- CS2 [Pbcn], pressurized to 1 GPa: rVV10 hole mass (harmonic mean over directions) 0.869 m_e
- WNi2 [Cmcm], (001) biaxial strain, ε = -1%: r2SCAN longest distance from W to its first shell of neighbours 2.591 Å, strain normal to the (001) plane 0.666 %
- Hg7S3Te4 [R3m]: r2SCAN density 7.593 g/cm³, mean distance to the nearest neighbour 2.681 Å, lattice constant a 4.461 Å, lattice constant c 76.56 Å, mean distance from the Hg site to its 4 nearest neighbours 2.738 Å
- ReCo3 [P63/mmc]: HSE06 (remark: doubtful) density of states within about 0.2 eV of the Fermi level 0.514 states/eV per atom
- Fe4AlSi3 [P4/mmm]: MACE-MPA-0 (machine-learned potential) volume 10 Å³ per atom
- C4H5NO4Te [P-1]: rVV10 shear modulus (Hill average) 5.79 GPa, Young's modulus (Hill average) 15.17 GPa, Poisson's ratio (Hill average) 0.310
- PbHfSiO5 [C2/c], (100) biaxial strain, ε = -1.5%: PBEsol hole mass (harmonic mean over directions) 1.044 m_e, energy relative to the unstrained cell 6.542 meV/atom, mean in-plane stress, positive in tension -4.962 GPa
- SrCu2O3 [Pmmn], (010) biaxial strain, ε = +1.6%: PBEsol longest distance from O to its first shell of neighbours 1.993 Å, strain normal to the (010) plane -0.956 %
- ordered Sn0.4Si0.2Ge0.4 [R3m]: SevenNet-0 (machine-learned potential) (remark: without LO-TO splitting) top optical phonon 308 cm⁻¹
- MnPd4 [P-1], +1% [010] uniaxial strain: r2SCAN volume 15 Å³ per atom
- BaPdS3 [P63/mmc]: HSE06 (remark: doubtful: it includes the strain energy of another functional's geometry) energy of formation -1.0 eV per atom
- CaZrO3 [Cmcm]: AM05 hole mass (harmonic mean over directions) 1.015 m_e
- ordered Zr0.25Ti0.75Si0.75Ge0.25 [Pm]: HSE06 (remark: doubtful: it includes the strain energy of another functional's geometry) energy of formation -0.8 eV per atom
- Ni3ZnO7 [R-3], +2% biaxial strain in the (0001) plane: OFR2 calculated smallest direct gap 1.022 eV
- TlAuSe [Cmcm]: PBEsol hole mass (harmonic mean over directions) 0.587 m_e
- HgO [P3221], +2% uniaxial strain along [11-20]: rev-vdW-DF2 (remark: doubtful: two programs disagree under rev-vdW-DF2) mean electron mass 1.87 electron masses
- WS3 [Pm-3m], +1% [111] uniaxial strain: LDA (remark: doubtful: the k-mesh, or the interpolation on it, may be too coarse) volume 25 Å³ per atom
- Fe4Ir [I4/m]: MS1 net moment 2.1 μB per atom
- Mo3Se3S2Te [Cm]: r2SCAN+D3(BJ) density 6.502 g/cm³, mean distance to the nearest neighbour 2.480 Å, lattice constant a 5.709 Å, lattice constant b 9.891 Å, lattice constant c 6.777 Å, β of the conventional cell 107.0 °
- HgSe [R3m], on the lattice of CdSe: PBEsol shear modulus (Hill average) 12.99 GPa, Young's modulus (Hill average) 36.28 GPa, elastic constant C11 77.80 GPa, elastic constant C12 53.23 GPa, elastic constant C13 44.57 GPa, elastic constant C33 87.92 GPa [measured: unstrained HgSe (F-43m): shear modulus 14.8 GPa (isotropic average of measured elastic constants)]
- V4Mo3Ru [P4/mmm]: LDA density of states within about 0.2 eV of the Fermi level 0.646 states/eV per atom
- Co5Ni4 [I4/mmm], applied [001]–[110] shear of +0.75%: EAM (force field) energy relative to the unstrained cell 0.180 meV/atom, shear stress 0.647 GPa
- LaSF [P4/nmm]: PBEsol volume 18 Å³ per atom [measured: volume 19.09 Å³/atom (diffraction)]
- LiAlTiSe4 [I-4]: PBEsol hole mass (harmonic mean over directions) 1.010 m_e, shear modulus (Hill average) 10.04 GPa, Young's modulus (Hill average) 26.04 GPa, elastic constant C11 30.08 GPa, elastic constant C12 11.18 GPa
- LiNbRhGa [F-43m]: PBEsol calculated band gap 0.4 eV
- wurtzite CdTe, applied [11-20]–[1-100] shear of +2.4%: Stillinger-Weber (force field) energy relative to the unstrained cell 0.961 meV/atom, shear stress 0.368 GPa
- PtTe [P63/mmc], on the lattice of MgTe: r2SCAN+SOC density of states within about 0.2 eV of the Fermi level 0.682 states/eV per atom
- Ba2BiPbS6 [P4/mmm]: LDA reflectance at 589 nm 23.96 %, refractive index at 589 nm 2.428, extinction coefficient at 589 nm 1.011, refractive index at 193 nm 1.371, extinction coefficient at 193 nm 1.461
- WTaSSe3 [C2/m]: r2SCAN+D3(BJ) density 8.478 g/cm³, mean distance to the nearest neighbour 2.490 Å, lattice constant a 26.18 Å, lattice constant b 3.348 Å, lattice constant c 5.801 Å, β of the conventional cell 102.4 °
- TaMoN [P4/nmm], at 1.5 GPa: BEEF-vdW density of states within about 0.2 eV of the Fermi level 0.272 states/eV per atom
- CdHg2Zn2S5 [R3m]: Stillinger-Weber (force field) elastic constant C44 26.58 GPa, Poisson's ratio (Hill average) 0.328, longitudinal speed of sound in a polycrystal 4.578 km/s, transverse speed of sound in a polycrystal 2.317 km/s, elastic Debye temperature 272.8 K
- LuNi4Ga2Al [R-3m], (10-10) biaxial strain, ε = +0.5%: WC density of states within about 0.2 eV of the Fermi level 0.477 states/eV per atom